Calculated properties

PBEsol predicts that Ac (Fm-3m) has an electronic DOS in a window of about ±0.2 eV centered on the Fermi energy of 1.922 states/eV per atom, an isotropic shear modulus μ (Hill approximation) of 15.47 GPa, a Hill Young's modulus E_H of 38.68 GPa, an elastic stiffness coefficient c11 of 39.76 GPa, an elastic stiffness coefficient c12 of 18.81 GPa and an elastic stiffness coefficient c44 of 20.09 GPa.
As measured, Pd (Fm-3m) has a shear modulus of 43 GPa (polycrystal), a Young's modulus of 113 GPa (polycrystal, 291 K, cast, static or longitudinal vibrations), a C11 of 234 GPa and a C12 of 176.04 GPa (single crystal, 300 K). PBE+rVV10L gives Pd (Fm-3m) an electronic DOS in a window of about ±0.2 eV centered on the Fermi energy of 2.194 states/eV per atom, a Fermi-surface average of v_F of 2.842 10⁵ m/s, an isotropic shear modulus μ (Hill approximation) of 47.74 GPa, a Hill Young's modulus E_H of 131.6 GPa, an elastic stiffness coefficient c11 of 217.0 GPa and an elastic stiffness coefficient c12 of 163.0 GPa.
WC predicts that B2 MgAu (+1.5% biaxial strain in the (111) plane) has an electronic DOS in a window of about ±0.2 eV centered on the Fermi energy of 0.291 states/eV per atom and a Fermi-surface average of v_F of 13.26 10⁵ m/s.
r2SCAN gives OsFeSb3As (Pm, no. 6) (remark: doubtful) an electronic DOS in a window of about ±0.2 eV centered on the Fermi energy of 0.096 states/eV per atom.
Measurements on unstrained NiS (B8, P63/mmc) find an ordered moment of 1.5 μB (for Ni, 0 K). revPBE predicts that alpha-nickel(II) sulfide (on the lattice of NiAs) has an electronic DOS in a window of about ±0.2 eV centered on the Fermi energy of 0.864 states/eV per atom, a Fermi-surface average of v_F of 3.103 10⁵ m/s and a maximum spin magnetic moment on a single atom of 0.000 μB.
Measurements on unstrained Mn2AlB2 (Cmmm) find an ordered moment of 0.71 μB (for Mn, at 1.6 K, by neutron diffraction). PBE predicts that manganese aluminum boride MAB phase (Cmmm, no. 65) (+1.2% uniaxial strain along [100]) has an electronic DOS in a window of about ±0.2 eV centered on the Fermi energy of 0.513 states/eV per atom, a spin polarisation of the electronic states near the Fermi level of 28.82 %, a maximum spin magnetic moment on a single atom of 0.403 μB, an E_strain of 1.380 meV atom⁻¹ and an axial stress under uniaxial loading (tensile positive) of 4.258 GPa.
PBE gives Nb4N5 (I4/m, no. 87) (-4.5% biaxial strain in the (100) plane, other dimensions held) an electronic DOS in a window of about ±0.2 eV centered on the Fermi energy of 0.199 states/eV per atom, an E_strain of 121.4 meV atom⁻¹ and an average in-plane stress (σ_xx + σ_yy)/2 (tensile > 0) of -42.52 GPa.
PBEsol predicts that CaAuNiP2 (I-4m2, no. 119) has an electronic DOS in a window of about ±0.2 eV centered on the Fermi energy of 0.277 states/eV per atom.
optB88-vdW predicts that AuIn3 (Pm-3n) (remark: doubtful) has an electronic DOS in a window of about ±0.2 eV centered on the Fermi energy of 0.372 states/eV per atom.
LDA predicts that PdPtNi6 (Pmm2, no. 25) (no spin) has an electronic DOS in a window of about ±0.2 eV centered on the Fermi energy of 2.854 states/eV per atom.
r2SCAN predicts that SrSc2PbO6 (P4/mmm) (at 9 GPa) has an electronic DOS in a window of about ±0.2 eV centered on the Fermi energy of 0.962 states/eV per atom.
PBE predicts that Fe2Pt3Co3 (P4mm, no. 99) has an electronic DOS in a window of about ±0.2 eV centered on the Fermi energy of 0.750 states/eV per atom, a spin polarisation of the electronic states near the Fermi level of -49.36 % and a maximum spin magnetic moment on a single atom of 2.918 μB.